Calculated properties

compound & space group & case & functional & remark & result & observed \\
\hline
alpha-GeSe & Pnma, orthorhombic & - & r2SCAN+rVV10 & without LO-TO splitting & highest optical phonon frequency at Γ 236 1/cm & GeSe (gamma, hexagonal layered, P63mc): highest zone-centre phonon = 269 cm⁻¹ (Raman spectroscopy) \\
Ba₂S₃ & I4₁md, tetragonal & - & r2SCAN+rVV10 and r2SCAN & - & elastic stiffness C11 73.1 GPa; elastic stiffness C12 4.9 GPa; elastic stiffness C13 31.6 GPa; elastic stiffness C33 86.6 GPa; elastic stiffness C44 12.5 GPa; elastic stiffness C66 15.1 GPa & - \\
BaSrCa₂Se₄ & P2/m, monoclinic & 600 K & r2SCAN+rVV10 & - & median free path of the heat carriers 18 nm; median speed of heat-carrying phonons 2.2 km/s; median τ of heat-carrying phonons 7.4 ps & - \\
ZnSiSb₂ & I4̄2d, tetragonal & - & r2SCAN and r2SCAN+rVV10 & - & ε∞ 14.2; ε0 − ε∞ 0.72; refractive index n 3.77; linear birefringence 0.044; reflectance in the transparent region below the gap 0.337; high-frequency polarizability α∞ 21.1 Å³ per formula unit & - \\
BaSc₂Si₃O₁₀ & P2₁/m, monoclinic & free holes & HSE06 with spin–orbit coupling & The holes are so heavy that they may hop rather than move in bands, which the calculation assumes & maximum PF/τ at 300 K 6.9 ×10¹⁰ W/(m K² s); maximum PF/τ at 600 K 8.5 ×10¹⁰ W/(m K² s); maximum PF/τ at 900 K 8.7 ×10¹⁰ W/(m K² s) & - \\
Na2Mn2S3 & C2/c & - & r2SCAN and HSE06 & - & ν of the strongest IR band 285 1/cm; maximum IR mode intensity 403 km/mol; sum of IR intensities 1598 km/mol; highest polar LO phonon frequency 356 1/cm & - \\
MgZnTe2 & I-42d & - & DFT (r2SCAN) & - & average total dielectric constant (electronic + ionic) 8.6; average polar phonon energy 30 meV; average phonon energy 18 meV & - \\
kieserite-type MgSeO₄·H₂O & - & negative charge carriers (e⁻) & HSE06 with spin–orbit coupling & - & Seebeck coefficient at 300 K and a carrier concentration of 1e+18 cm⁻³ -410 μV/K; Seebeck coefficient at 300 K and a carrier concentration of 1e+19 cm⁻³ -218 μV/K; Seebeck coefficient at 300 K and a carrier concentration of 1e+20 cm⁻³ -72 μV/K & - \\
CaSc₂O₄ & Cmcm, orthorhombic & free holes & r2SCAN with spin–orbit coupling & - & maximum PF/τ at 300 K 11 ×10¹⁰ W/(m K² s); maximum PF/τ at 600 K 23 ×10¹⁰ W/(m K² s); maximum PF/τ at 900 K 34 ×10¹⁰ W/(m K² s) & - \\
Bi₂InTe₄ & R3̄m, rhombohedral & - & r2SCAN+rVV10 & - & minimum Bi–Te interatomic distance 3.06 Å; minimum In–Te interatomic distance 3.09 Å & - \\
Cs4IrO4 & C2/m & at 300 K & DFT (r2SCAN) & - & lattice thermal conductivity κL of an individual 100 nm crystallite along the a axis 0.67 W/(m K); b-axis lattice thermal conductivity of a single 100 nm grain 1.0 W/(m K); κL ∥ c (within one 100 nm grain) 0.66 W/(m K) & - \\
Sr₂CaO₃ & Fddd, orthorhombic & free holes & HSE06 with spin–orbit coupling & - & maximum PF/τ at 300 K 33 ×10¹⁰ W/(m K² s); maximum PF/τ at 600 K 68 ×10¹⁰ W/(m K² s); maximum PF/τ at 900 K 79 ×10¹⁰ W/(m K² s) & - \\
DyOF & R-3m & - & DFT (r2SCAN) & - & vibrational free energy at 50 K 54 meV atom⁻¹; vibrational free energy at 100 K 52 meV atom⁻¹; vibrational free energy at 200 K 41 meV atom⁻¹; vibrational free energy at 298 K 22 meV atom⁻¹; vibrational free energy at 600 K -76 meV atom⁻¹; vibrational free energy at 1000 K -262 meV atom⁻¹ & - \\
CaSi₆N₈ & Imm2, orthorhombic & - & DFT (r2SCAN) & - & ε∞ 4.26; refractive index n 2.06; linear birefringence 0.049; reflectance in the transparent region below the gap 0.121; high-frequency polarizability α∞ 21.8 Å³ per formula unit; highest polar LO phonon frequency 1164 1/cm & - \\
Ba₃Sc₄O₉ & R3̄, rhombohedral & - & DFT (r2SCAN) & - & elastic compliance sum S11 + S12 at 0 K 3.32 1/TPa; S13 at 0 K -0.70 1/TPa; S33 at 0 K 3.94 1/TPa & - \\
InGe2NbO8 & I-4m2 & - & DFT (r2SCAN) & - & longitudinal e_max 0.91 C m⁻²; maximum longitudinal piezoelectric coefficient d33* 5.8 pC/N; maximum shear piezoelectric response d_shear 14.6 pC/N; magnitude of the hydrostatic piezoelectric coefficient dh 0.0 pC/N; longitudinal g_max 37.2 mV m/N; largest squared electromechanical coupling coefficient for thickness vibration 1.6 % & - \\
KPrSiSe₄ & P2₁, monoclinic & - & r2SCAN+rVV10 & - & mean on-site force constant Φii of K 23 N/m; mean on-site force constant Φii of Pr 111 N/m; mean on-site force constant Φii of Si 259 N/m; mean on-site force constant Φii of Se 116 N/m & - \\
KLiSO₄ & P31c, trigonal & - & DFT (r2SCAN) & - & mean on-site force constant Φii of K 35 N/m; mean on-site force constant Φii of Li 80 N/m; mean on-site force constant Φii of S 1267 N/m; mean on-site force constant Φii of O 363 N/m & - \\
Ba₂InOsO₆ & Fm3̄m, cubic & - & DFT (r2SCAN) & - & average phonon frequency of the Ba atoms 106 1/cm; average phonon frequency of the In atoms 187 1/cm; average phonon frequency of the Os atoms 197 1/cm; average phonon frequency of the O atoms 378 1/cm & - \\
δ-Mg(BH₄)₂ & - & free holes & r2SCAN with spin–orbit coupling & - & Seebeck coefficient at 300 K and a carrier concentration of 1e+18 cm⁻³ 738 μV/K; Seebeck coefficient at 300 K and a carrier concentration of 1e+19 cm⁻³ 541 μV/K; Seebeck coefficient at 300 K and a carrier concentration of 1e+20 cm⁻³ 350 μV/K; Seebeck coefficient at 300 K and a carrier concentration of 1e+21 cm⁻³ 188 μV/K & - \\
WOCl₄ & I4, tetragonal & 300 K & r2SCAN+rVV10 & - & median free path of the heat carriers 8.2 nm; median speed of heat-carrying phonons 2.0 km/s; median τ of heat-carrying phonons 3.4 ps & - \\
tetragonal ZrO₂ & - & free holes & PBEsol on HSE06 bands with spin–orbit coupling & The mobility isn't shown to be converged with the carriers' mesh of wavevectors; At their thermal speed the carriers would travel less than 0.5 nm between collisions, so transport in bands, which the calculation assumes, doesn't hold & carrier drift mobility (300 K) 3.6 cm²/(V s); μw (300 K) 94 cm²/(V s); diffusivity at 300 K 0.093 cm²/s; transport lifetime τtr at 300 K 4.0 fs; conductivity effective mass m*c at T = 300 K 2.0 m0; m*_DOS (all valleys, 300 K) 8.8 m0 & - \\
MgIn₂GeN₄ & I4̄2m, tetragonal & 300 K & DFT (r2SCAN) & - & upper cut-off frequency enclosing 50% of the integrated spectral thermal conductivity κ(ω) 80 1/cm; upper cut-off frequency enclosing 90% of the integrated spectral thermal conductivity κ(ω) 139 1/cm & - \\
Tb₃Cu₃Sb₄ & I4̄3d, cubic & - & DFT (r2SCAN) & signs depend on the cell's orientation & d14 coefficient -12.4 pC/N & - \\